* Ti3MoPd2 [P-3m1]: DFT (r2SCAN) a-axis length 4.456 Å, unit-cell parameter c 10.85 Å, mass density 8.056 g/cm3, mean distance to the closest neighbouring atom 2.669 Å, minimum first-shell distance around Pd 2.665 Å, longest Pd–neighbour distance in the first coordination sphere 2.759 Å
* Al₂Cu₁₂MgLi [Imm2], +1.6% biaxial strain in the (010) plane: DFT (r2SCAN) a-axis length 5.249 Å, lattice parameter b 8.379 Å, unit-cell parameter c 9.055 Å, mass density 7.070 g/cm3, mean distance to the closest neighbouring atom 2.555 Å, minimum first-shell distance around Li 2.584 Å
* Ni₂PdPtFe₄ [Cmmm]: r2SCAN+rVV10 DOS near EF (about ±0.2 eV) 0.618 states/eV per atom, spin polarisation near the Fermi level -55.61 %, G_VRH 79.00 GPa, E_VRH 209.6 GPa, highest spin magnetic moment among all atomic sites 3.116 μ_B, local orbital moment on the most magnetic species 0.052 μ_B
* GaPd₃ [P6₃/mmc], on the lattice of Pd3Al: hybrid DFT (HSE06) DOS near EF (about ±0.2 eV) 0.313 states/eV per atom
* Zn₃Hg₃S₂Se₄ [P3m1]: DFT (r2SCAN) softest optical mode frequency at q = 0 (negative if unstable) 14.90 1/cm
* beta-V₂Mg₂O₇: DFT (PBEsol) volume 12.1 Å3/atom [experiment: volume 12.13 Å³/atom (diffraction)]
* InCuAuNi [F4̄3m]: hybrid DFT (HSE06) DOS near EF (about ±0.4 eV) 0.298 states/eV per atom
* TaRu [P4/mmm]: PBEsol+DMFT long-time d-shell moment in the paramagnet (maximum over sites) 0.111 μ_B, maximum equal-time d-shell moment 1.501 μ_B, mass enhancement factor 1.078
* Ba₅As₂OSe [P4/mmm]: DFT (r2SCAN) onset of the high-absorption region (α ≥ 10/μm) 1.845 eV, power reflection coefficient at 589 nm 30.41 %, index of refraction n for 589 nm light 3.166, absorption index k at 589 nm 0.918, index of refraction n for 193 nm light 1.656, absorption index k at 193 nm 1.413
* Co₄FeCr₃ [P2/m]: DFT (r2SCAN) volume 10.3 Å3/atom
* CoRuVSi₃ [Pmm2]: hybrid DFT (HSE06) DOS near EF (about ±0.2 eV) 0.279 states/eV per atom
* HfTa4C3N [Cm], +1% uniaxial strain along [100], other dimensions held: MVS DOS near EF (about ±0.2 eV) 0.408 states/eV per atom
* Sn₂Co₂Ni [Pmma]: WC (remark: doubtful: it includes the strain energy of another functional's geometry) formation energy per atom -0.16 eV atom⁻¹
* Co4RuNiAl2 [Cmmm]: DFT (PBEsol) formation energy per atom -0.19 eV atom⁻¹
* InB2 [P6/mmm]: MGGAC (remark: doubtful) index of refraction n for 589 nm light 0.413
* ZnCu₂Hf [P4/mmm], on the lattice of TiCu2Zn: MACE-MPA-0 (machine-learned potential) (remark: doubtful: it relaxed to a cell whose proportions differ from the given one's by over 8%; without LO-TO splitting) maximum zone-center phonon frequency (no LO-TO splitting) 217 1/cm
* BiPdSe [P2₁3]: DFT (r2SCAN) mass density 9.533 g/cm3, mean distance to the closest neighbouring atom 2.682 Å, a-axis length 6.501 Å, average Bi-site bond length (4 nearest neighbors) 2.761 Å [experiment: density 9.86 g/cm³ (padmaite), a = 6.432 Å]
* GaB₅P₆ [P3m1]: DFT (PBEsol) formation energy per atom -0.28 eV atom⁻¹
* C₁₀H₁₀F₆IN₂P [C2/m]: HSE06+D3(BJ) volume 12.0 Å3/atom [experiment: volume 12.15 Å³/atom (100 K, diffraction)]
* Cl [C2/m]: AFQMC cohesive energy per atom 1.474 eV atom⁻¹ [experiment: Cl (solid, Cmce): cohesive energy 1.4 eV per atom]
* ordered Ta₀.₅Nb₀.₅SiP [Pm]: DFT (PBEsol) (remark: doubtful: the cell's symmetry or starting geometry may have kept it from a lower structure) mass density 6.680 g/cm3, a-axis length 7.904 Å, lattice parameter b 3.173 Å, unit-cell parameter c 8.682 Å, conventional-cell β 116.5 degrees
* PtTiS₃Se [Pm]: r2SCAN+rVV10 formation energy per atom -0.97 eV atom⁻¹
* HgAg₂SiS₂Te₂ [Aem2]: DFT (PBEsol) volume 26.7 Å3/atom
* CuAg [P4/mmm], -1% uniaxial strain along [100]: EAM (force field) volume 14.6 Å3/atom